Calculated properties

With PET-OMAD-S (machine-learned potential), we obtain for Cu3TeS3Cl (R3m) (+3% biaxial strain in the (0001) plane) a V/N of 20.2 A^3/atom. Experiment gives unstrained Cu3TeS3Cl (R3m) a volume of 20.25 Å³/atom (diffraction).
Calculations on Mg₄O₇Zn₃ (No. 166) (under uniaxial strain of -1.5% in the [1-100] direction) with DFT-PBEsol yield a V/N of 9.4 A^3/atom.
With DFT-HSE06, we obtain for a freestanding sheet of Pd₂SeTe (using the Ni₂SeTe cell parameters) (remark: doubtful: this k-mesh is coarse for a metal) an E_vac − EF of 5.18 eV.
Calculations on NbP₂Ta (No. 156) with MACE-MPA-0 (machine-learned potential) yield an elastic stiffness c44 of 73.24 GPa, a ν (Hill average) of 0.277, an aggregate compressional wave velocity VP of 5.474 km s⁻¹, a transverse sound velocity vt of the polycrystalline aggregate of 3.039 km s⁻¹ and a ΘD (elastic) of 401.9 K.
With PET-OMat-S (machine-learned potential), we obtain for Sc3TlC (Pm-3m) an isotropic shear modulus μ (Hill approximation) of 80.61 GPa, a modulus of elasticity (Hill average) of 188.1 GPa, an elastic stiffness c11 of 202.3 GPa, an elastic stiffness c12 of 39.90 GPa, an elastic stiffness c44 of 80.21 GPa and a ν (Hill average) of 0.167.
With GW (G₀W₀@PBE), we obtain for rock-salt silver monochloride (biaxial ε∥ = -1.5%, (110) plane) a computed energy gap of 2.05 eV. In the lab, unstrained AgCl (Fm-3m) shows a band gap of 3.33 eV.
Calculations on AsGaIn₂Sb₂ (No. 44) with PET-OMat-S (machine-learned potential) (remark: without LO-TO splitting) yield a highest Γ-point phonon frequency of 206 cm^-1.
With PBE+D3(BJ), we obtain for AsScSe₂Te (No. 160) an E_form of -0.80 eV per atom.
Calculations on Co₂FePt (No. 187) (using the FeCo₂Ni cell parameters) with DFT-PBEsol yield an average nearest-neighbor distance of 2.361 Å and a mean distance between the platinum site and the 12 closest atoms of 2.530 Å.
Calculations on Cu3Sn (P63/mmc) with DFT-r2SCAN yield a V/N of 14.1 A^3/atom. As measured, Cu3Sn (Cmcm) has a volume of 14.29 Å³/atom (293 K, diffraction).
Calculations on Mo₃NTl (No. 221) (using the Ti₃TlN cell parameters) with DFT-PBE yield an average nearest-neighbor distance of 2.280 Å and a mean distance between the molybdenum site and the 2 closest atoms of 2.106 Å.
With DFT-PBEsol, we obtain for L10 NiFe (P4/mmm) (started as Cmmm) a crystal density of 8.844 g/cm³, an average nearest-neighbor distance of 2.467 Å, a unit cell dimension a of 2.467 Å, a c lattice constant of 3.534 Å and a d_min(Ni–any atom) of 2.467 Å. Measurements on it find a = 2.533, c = 3.582 Å (tetrataenite, tetraauricupride type, primitive tetragonal cell, Z=1). Measurements on NiFe (tetrataenite, P4/mmm) find a density of 8.28 g/cm³.
With PW91, we obtain for BaCaHf₂O₆ (No. 107) (remark: doubtful) a directional harmonic mean hole mass ⟨1/mh*⟩⁻¹ of 1.440 m₀.
With GLLB-SC, we obtain for MgHgS10 (C2/m) a CBM effective mass of 0.58 m₀.
With DFT-PBE, we obtain for HoB2 (P6/mmm) (-1% biaxial strain in the (0001) plane) a unit cell dimension a of 3.230 Å, a c lattice constant of 3.872 Å, a crystal density of 8.852 g/cm³, an average nearest-neighbor distance of 2.139 Å, a minimum first-shell distance around B of 1.865 Å and a maximum first-shell bond length around boron of 1.865 Å. Experimentally, unstrained HoB2 (AlB2 type, P6/mmm) has a = 3.281 Å and a density of 8.8 g/cm³ (calculated from lattice constants).
Calculations on Mg6CdZnSe8 (Cmmm) (+1% biaxial strain in the (100) plane) with CHGNet 0.3.0 (machine-learned potential) yield a strain energy of 0.751 meV per atom and an avg. in-plane stress (+ = tension) of 0.632 GPa.
Calculations on AlInN₃Y (No. 44) with DFT-PBEsol yield a CBM effective mass of 0.15 m₀.
With DFT-PBEsol, we obtain for Al₂Cu (No. 12) an E_form of -0.07 eV per atom. Experiment gives Al2Cu (θ, I4/mcm) a formation enthalpy of -40.2 kJ/mol.
With PET-OMat-S (machine-learned potential), we obtain for Cu₂MnSn (No. 40) (uniaxially strained by +1.5% along [100], zero transverse strain) (remark: not the ground state) a strain energy of 1.563 meV per atom and a uniaxial normal stress (compression negative) of 2.216 GPa.
With DFT-PBE, we obtain for a freestanding sheet of NbSSe₅Sn₂ (remark: doubtful) an E_vac − EF of 5.34 eV.
With PET-OMat-S+D3(BJ) (machine-learned potential), we obtain for GaInSb₂ (No. 156) (biaxial ε∥ = -1%, (0001) plane) (remark: without LO-TO splitting) a highest Γ-point phonon frequency of 208 cm^-1.
With PET-OMat-S (machine-learned potential), we obtain for NiSe (F-43m) (on the lattice of CuSe) a compression modulus of 49 GPa.
Calculations on indium orthovanadate (InVO₄) (No. 88) with DFT-PBEsol (remark: without LO-TO splitting) yield a highest Γ-point phonon frequency of 812 cm^-1. When InVO4 (Cmcm) is measured, the highest zone-centre phonon is 918 cm⁻¹ (Raman).
Calculations on a freestanding sheet of Cl₂InTe₂Y with GLLB-SC yield a directional harmonic mean hole mass ⟨1/mh*⟩⁻¹ of 0.767 m₀.